First-principles data

HSE06 with spin–orbit coupling gives hole transport in tiemannite (mercury selenide) a thermoelectric power at 600 K and a carrier density of 1e+18 cm⁻³ of -52 uV/K, a thermoelectric power at 600 K and a carrier density of 1e+19 cm⁻³ of 37 uV/K, a thermoelectric power at 600 K and a carrier density of 1e+20 cm⁻³ of 174 uV/K and a thermoelectric power at 600 K and a carrier density of 1e+21 cm⁻³ of 79 uV/K. r2SCAN meta-GGA predicts that CaAg2F8 [I422] has a strongest infrared line wavenumber of 572 cm^-1, an intensity of the strongest IR band of 663 km/mol, a summed IR intensity ΣI_IR of 2215 km/mol and a highest LO frequency of the IR-active modes of 626 cm^-1. r2SCAN meta-GGA gives β-WLa₂O₆ [P2₁2₁2₁, orthorhombic] (remark: without LO-TO splitting) an ω_max(Γ) of 872 cm^-1. r2SCAN meta-GGA gives Co2Ge [Pnma] (at 300 K) a frequency at 50% cumulative lattice thermal conductivity of 83 cm^-1 and a frequency at 90% cumulative lattice thermal conductivity of 212 cm^-1. HSE06 with spin–orbit coupling gives monoclinic HfIn₂S₃ [P2₁/m, monoclinic] a S_undoped(300 K) with DOS scattering of -20 uV/K, a S_undoped(600 K) with DOS scattering of -5 uV/K and a S_undoped(900 K) with DOS scattering of 5 uV/K. r²SCAN with spin–orbit coupling predicts that electrons in MgGeSe2 [P-3m1] has a thermoelectric power at 600 K and a carrier density of 1e+18 cm⁻³ of -490 uV/K, a thermoelectric power at 600 K and a carrier density of 1e+19 cm⁻³ of -313 uV/K, a thermoelectric power at 600 K and a carrier density of 1e+20 cm⁻³ of -193 uV/K and a thermoelectric power at 600 K and a carrier density of 1e+21 cm⁻³ of -94 uV/K. HSE06 with spin–orbit coupling predicts that hole transport in HP3-silicon disulfide has a thermoelectric power at 300 K and a carrier density of 1e+18 cm⁻³ of 635 uV/K, a thermoelectric power at 300 K and a carrier density of 1e+19 cm⁻³ of 438 uV/K, a thermoelectric power at 300 K and a carrier density of 1e+20 cm⁻³ of 248 uV/K and a thermoelectric power at 300 K and a carrier density of 1e+21 cm⁻³ of 103 uV/K. r2SCAN meta-GGA gives CuAu-ordered CuInS2 [P-4m2] a static k value of 12.1. In the lab, CuInS2 (I-42d) shows a static permittivity of 10.2 (4.2 K, exciton series in photoluminescence).